When rocksalt tin selenide(0 0 1) (Fm-3m) (thickness t = 9.0 Å) is calculated with DFT (PBEsol), the ionization energy is 4.12 eV. Experiment gives SnSe (orthorhombic (GeS-type, Pnma)) an ionisation energy of 4.92 eV ((100) face, XPS secondary cut-off).
We ran DFT (PBEsol) on TiZrHfN3(0 1 0) (Imm2) (thickness t = 6.7 Å) and found that its surface energy σ is 1.57 J m⁻².
We ran HSE06+D3(BJ) on a sheet of Sb4Se3Te3 (Cm) (1 layer) and found that its calculated band-gap energy is 1.08 eV. Experiment gives bulk Sb2Se1.5Te1.5 (alloy) an optical gap of 0.09 eV (optical properties).
We ran DFT (PBEsol) on the neutral point defect Be_i in TaYBe2Si2 (P-3m1) (24-atom supercell) and found that its density of electronic states g(E) within roughly 0.4 eV on either side of the Fermi level is 0.261 states/eV per atom.
When the (11-20) surface of Li2NbBiO6 (R-3) (7.8 Å film) is calculated with DFT (PBEsol), the electron affinity (EA) is 6.00 eV.
When Sn2AuNi(10-10) (P-3m1) (thickness t = 10.9 Å) is calculated with DFT (PBE), the ⟨dNN⟩ is 2.630 Å, the slab thickness d between the centres of the outermost atoms is 9.440 Å and the shortest interatomic contact is 2.589 Å.
When GaAlY2Sc4N8 (Fmmm) is calculated with SCAN (remark: doubtful: it includes the strain energy of another functional's geometry), the mixing energy relative to Sc2YGaN4 and Sc2YAlN4 in the Pmmm structure is -2.179 meV per atom.
We ran r²SCAN+rVV10 on a sheet of Au2SO4 (Fddd) (1 layer) (remark: doubtful: it includes the strain energy of another functional's geometry) and found that its formation enthalpy is -0.60 eV/atom.
When the neutral point defect Vac_Hf in VTiHfN3 (P3m1) (24-site supercell, all Δμ = 0 relative to the elemental phases) is calculated with PET-OMat-S (machine-learned potential), the defect formation enthalpy ΔHf is 2.50 eV.
When a neutral As-on-Ga antisite (site 3 of 5) in Ga5P2As3 (Cm) (30-atom cell) is calculated with DFT (PBE) (remark: doubtful), the net magnetic moment of the simulation cell (spin only) is 0.140 μ_B and the maximum atom-resolved spin moment is 0.015 μ_B.
We ran AM05 on the point defect Mg_Ti (next to 10 Pd and 4 Ti) in Pd5Ti3 (P4/mmm) (substituted fraction x = 1/12) and found that its density of electronic states g(E) within roughly 0.4 eV on either side of the Fermi level is 0.794 states/eV per atom.
We ran DFT (PBE) on ZnSiN2 (zinc silicon nitride) (R3m) and found that its min. optical phonon freq. at Γ (imag. as negative) is 165.6 1/cm.